DFT results

Mg15BeSnSi15As24P8(110) (P1); r2SCAN meta-GGA; specific surface energy 0.79 J/m2
AgAl23Sn12Te12 (P1); HSEsol; calculated band-gap energy (incl. SOC) 0.48 eV; crystallographic density D_x 4.32 g/cm³; E_compound − E_competing phases 94 meV per atom
YInTe2 (R-3m); r2SCAN meta-GGA; magnetic moment per atom 0.00 μ_B/atom
MgAl2SnN4 (Pc); r2SCAN meta-GGA; average volume per atom 12.0 Å³ per atom
Sr4Bi2ScInO12 (P-1); r²SCAN+rVV10; formation energy -2.49 eV per atom
Ag2TeO3 (P21/c); r2SCAN meta-GGA; B_0 37 GPa
Y2ScNi2 (R-3); r2SCAN meta-GGA; crystallographic density D_x 5.37 g/cm³; E_compound − E_competing phases 24 meV per atom; cohesive energy per atom 4.63 eV per atom; DOS at E_F 0.96 per eV per atom
RuOsB2 (P-6m2); r2SCAN meta-GGA; formation energy -0.31 eV per atom
NaSc7Zr2N10 (R3m); DFT-LDA; shear modulus of elasticity 110 GPa; modulus of elasticity 278 GPa
Sr4Cu2ScInO6Se2 (P21/m); HSE06 hybrid DFT; calculated band-gap energy (incl. SOC) 2.41 eV
Ca5Ni6Rh6Ga7 (R-3m); r2SCAN meta-GGA; B_0 123 GPa
Bi12AuTa3O28(100) (P1); r2SCAN meta-GGA (remark: perhaps lowered by a distortion); specific surface energy 0.65 J/m2
Bi2PdO4 (P4/ncc); r2SCAN meta-GGA; magnetic moment per atom 0.00 μ_B/atom
SrCN2 (R-3c), NSP calculation; r2SCAN meta-GGA; average volume per atom 17.4 Å³ per atom; vs lab value: SrCN2 (R-3m): volume 17.12 Å³/atom (293 K, diffraction)
GdHO (F-43m); r2SCAN meta-GGA; crystallographic density D_x 7.49 g/cm³; E_compound − E_competing phases -42 meV per atom; cohesive energy per atom 5.47 eV per atom
KInTe2 (R-3m); r²SCAN+rVV10; magnetic moment per atom 0.00 μ_B/atom